First-principles data

We ran HSE06 hybrid DFT on SrLaAgSe$_3$ [Cmcm] and found that its calculated lowest direct band-gap energy E$_{dir}$ is 2.561 eV. We ran PET-MAD-S 1.6 (machine-learned potential) on Lu$_2$GaTe [R$\bar{3}$m] and found that its single-crystal elastic constant C44 is 50.31 GPa, its Poisson's ratio (Voigt–Reuss–Hill average) is 0.319, its longitudinal wave velocity of the polycrystalline aggregate is 3.224 km s⁻¹, its v$_t$ (polycrystal) is 1.664 km s⁻¹ and its Debye temperature from elastic wave velocities is 187.2 K. We ran HSE06 hybrid DFT on L12 CrNi3 [Pm-3m] (+2% uniaxial strain along [001], other dimensions held) (remark: doubtful) and found that its wavenumber of the lowest-lying optical phonon at the Brillouin zone centre (negative if imaginary) is 197.6 1/cm. We ran HSE06 hybrid DFT on Rh$_2$AuAl [P4/mmm] (remark: without LO-TO splitting) and found that its top zone-centre optical mode is 250 1/cm. When MgGeN$_2$O$_8$ [C2/m] is calculated with r2SCAN meta-GGA (remark: without LO-TO splitting), the top zone-centre optical mode is 1328 1/cm. We ran mBJ on Ba2PbSnO6 [C2/m] (remark: doubtful) and found that its hole conductivity effective mass (directional harmonic mean) is 2.071 m_e. When Cs2HgClBr3 [Immm] is calculated with r2SCAN+rVV10+SOC, the calculated lowest direct band-gap energy E$_{dir}$ is 2.315 eV. When In$_2$Al$_5$As$_4$P$_3$ [R3m] (biaxially strained by -1% in the (0001) plane) is calculated with mBEEF, the calculated bandgap is 1.3 eV. When MgNi2Al [P4/mmm] is calculated with BEEF-vdW, the calculated bandgap is 0.0 eV. We ran MS2 on InAl$_3$P$_3$Sb [P3m1] (remark: doubtful) and found that its electron effective mass is 0.35 m_e. When YAu2 [I4/mmm] is calculated with r2SCAN+rVV10, the cell volume per atom is 21 Å³/atom. When Na2Se5 [C2/m] (on the lattice of Na2Te5) is calculated with SevenNet-l3i5 (machine-learned potential), the wavenumber of the lowest-lying optical phonon at the Brillouin zone centre (negative if imaginary) is -105.7 1/cm. We ran r2SCAN meta-GGA on CoSnF$_6$ [R$\bar{3}$] and found that its cell volume per atom is 13 Å³/atom. Experimentally, CoSnF6 (R-3) has a volume of 13.65 Å³/atom (diffraction). When Ti2Mo2C3 [C2/m] (+1.5% biaxial strain in the (001) plane) is calculated with r2SCAN meta-GGA, the maximum distance from Mo to its first-shell neighbors is 2.157 Å and the out-of-plane strain ε$_⊥$ for the (001) orientation is -0.733 %. When LiTaPtZn [F$\bar{4}$3m] is calculated with r2SCAN meta-GGA, the average lattice thermal conductivity at 300 K is 18.14 W/m·K and the average κ$_L$ at 300 K (isotopically pure) is 18.85 W/m·K. When Ga$_3$P$_2$As [P3m1] (biaxially strained by -1.5% in the (0001) plane) is calculated with GW (G0W0@PBE), the calculated bandgap is 1.7 eV.